DFT results

| compound | symmetry | case | method | result | lab value |
|---|---|---|---|---|---|
| beta-Ge3N4 | P63/m | +1% biaxial strain in the (11-20) plane | HSE06 | lattice constant a 8.071 Å; lattice constant c 3.105 Å; density 5.241 g/cm³; mean distance to the nearest neighbour 1.836 Å; shortest distance from Ge to its first shell of neighbours 1.831 Å; longest distance from Ge to its first shell of neighbours 1.848 Å | unstrained Ge3N4 (P63/m): a = 8.038, c = 3.074 Å (powder); unstrained Ge3N4 (rhombohedral, R-3): density 5.25 g/cm³ (pycnometry) |
| tetragonal Co₃FeMn₄ | #123 | - | PET-OMat-S (machine-learned potential) | bulk modulus 169 GPa | - |
| Sr2CdAsSb | Cmc21 | - | PBEsol | lattice constant a 4.558 Å; lattice constant b 16.86 Å; lattice constant c 7.921 Å; density 5.284 g/cm³; mean distance to the nearest neighbour 2.905 Å | - |
| hexagonal N₂NbY | #187 | - | r²SCAN | density 7.069 g/cm³; mean distance to the nearest neighbour 2.279 Å; lattice constant a 3.213 Å; lattice constant c 22.05 Å | - |
| tetragonal Al₅Co₂Ta | #139 | - | PET-OMat-S (machine-learned potential) | shear modulus (Hill average) 93.35 GPa; Young's modulus (Hill average) 229.3 GPa; elastic constant C11 259.1 GPa; elastic constant C12 81.49 GPa; elastic constant C13 91.80 GPa; elastic constant C33 220.2 GPa | - |
| monoclinic AuNiS₂ | #15 | - | MACE-MPA-0 (machine-learned potential) | volume 17.6 Å³/atom | - |
| orthorhombic AlAs₂Ga₄Sb₃ | #44 | +2% biaxial strain in the (100) plane | PBEsol | volume 27.0 Å³/atom | - |
| cubic Cd₆O₈Ti | #225 | - | PBEsol | volume 13.4 Å³/atom | - |
| hexagonal PbPtU | #189 | - | r²SCAN | calculated band gap 0.00 eV | - |
| orthorhombic HfMoV₄ | #65 | - | PBEsol | volume 14.7 Å³/atom | - |
| monoclinic ordered RuGe₀.₅Si₀.₅ | #4 | - | MACE-MPA-0 (machine-learned potential) | shear modulus (Hill average) 98.63 GPa; Young's modulus (Hill average) 246.9 GPa; Poisson's ratio (Hill average) 0.252; longitudinal speed of sound in a polycrystal 5.741 km/s; transverse speed of sound in a polycrystal 3.308 km/s; elastic Debye temperature 454.3 K | - |
| hexagonal Ag₃GeLa₃Si₂ | #189 | on the lattice of Gd3Ag3Si2Ge | PBEsol | elastic constant C33 196.2 GPa; elastic constant C44 80.81 GPa; Poisson's ratio (Hill average) 0.335; longitudinal speed of sound in a polycrystal 4.786 km/s; transverse speed of sound in a polycrystal 2.386 km/s; elastic Debye temperature 293.9 K | - |